DFT-PBEsol gives CsLuO₂ (space group P6₃/mmc, No. 194) (at the lattice parameters of RbLuO₂) (remark: without LO-TO splitting) a highest zone-center phonon of 514 cm-1.

MACE-MPA-0 (machine-learned potential) predicts that ScInAl2O6 (space group P-3m1) (remark: without LO-TO splitting) has a highest zone-center phonon of 738 cm-1.

DFT-r2SCAN predicts that Cs2CaCl2I2 (space group I4/mmm) (remark: without LO-TO splitting) has a highest zone-center phonon of 237 cm-1.

DFT-PBEsol predicts that ZnO (space group R3m) (+4.5% uniaxial strain along [0001], other dimensions held) (remark: without LO-TO splitting) has a highest zone-center phonon of 509 cm-1. Experimentally, ZnO (P63mc) has a highest zone-centre phonon of 552 cm⁻¹ (the silent B1 mode, at 10 K, by inelastic neutron scattering, on a single crystal).